First-principles data

| formula | symmetry | system | theory | remark | result | experimental value |
|---|---|---|---|---|---|---|
| MgZnO2 | R3m | -2.25% biaxial strain in the (10-10) plane | AM05 | - | lowest zone-center optical phonon frequency (negative if imaginary) 104.8 cm^-1 | - |
| GeSi7C8 | R3m | -3% uniaxial strain along [0001] | PBE | - | average volume per atom 10.4 Å³ per atom | - |
| orthorhombic Se4SiSn | #42 | - | PBE | doubtful | directionally averaged hole effective mass (harmonic mean) 0.644 m₀ | - |
| tetragonal O4SiSn | #82 | - | MACE-MPA-0 (machine-learned potential) | - | average volume per atom 18.6 Å³ per atom | - |
| monoclinic NbO5Ta | #11 | biaxial ε∥ = -1.5%, (001) plane | HSE06@PBE | - | calculated band gap 3.88 eV | - |
| NaLiO8Cl2 | Amm2 | +2.4% biaxial strain in the (100) plane | PBE+D3 | - | calculated smallest valence-to-conduction band gap at the same k-point 5.538 eV | - |
| SnSi3O8 | C2/m | - | PBE | - | d_min(Si–first shell) 1.773 Å; d_max from Si to its first coordination shell 1.908 Å | - |
| triclinic Al2Ge3Li2O12Si | #1 | +0.8% uniaxial strain parallel to [100] | PBE | - | d_max from Ge to its first coordination shell 1.791 Å; avg. transverse strain εT -0.249 % | - |
| trigonal Cd2S2SeZn | #156 | - | PBE | - | density 4.751 g/cm3; average nearest-neighbor distance 2.482 Å; unit-cell parameter a 4.146 Å; c-axis length 10.17 Å; average Zn-site bond length (4 nearest neighbors) 2.478 Å | - |
| orthorhombic aluminium antimonide | #63 | +1.5% uniaxial strain parallel to [010] | PBEsol | without LO-TO splitting | highest-frequency Γ mode without LO–TO splitting 258 cm^-1 | unstrained AlSb (F-43m): highest zone-centre phonon 319 cm⁻¹ (infrared reststrahlen reflectivity) |
| trigonal Ag3Au3In2Sn | #156 | - | LDA | - | enthalpy of formation -0.01 eV atom⁻¹ | - |
| zircon (ZrSiO4) | - | biaxial ε∥ = +1.5%, (001) plane | PET-OMat-S (machine-learned potential) | - | average volume per atom 11.4 Å³ per atom | unstrained ZrSiO4 (I41/amd): volume 10.90 Å³/atom (diffraction) |
| TiLi2 | P63/mmc | - | SevenNet-0 (machine-learned potential) | without LO-TO splitting | highest-frequency Γ mode without LO–TO splitting 598 cm^-1 | - |
| monoclinic Al2AsIn2N3 | #8 | -2.4% uniaxial strain parallel to [010] | LDA | - | average volume per atom 14.8 Å³ per atom | - |
| Bi3SbSe3Te3 | Cm | +2% biaxial strain in the (001) plane | LDA | - | ΔE vs. the undeformed cell 4.481 meV/atom; mean in-plane stress σ∥ (positive = tensile) 1.159 GPa | - |
| ZrTiSi2 | Pmc21 | - | PBE | - | unit-cell parameter a 3.728 Å; unit-cell edge length b 5.182 Å; c-axis length 6.814 Å; density 4.926 g/cm3; average nearest-neighbor distance 2.549 Å | - |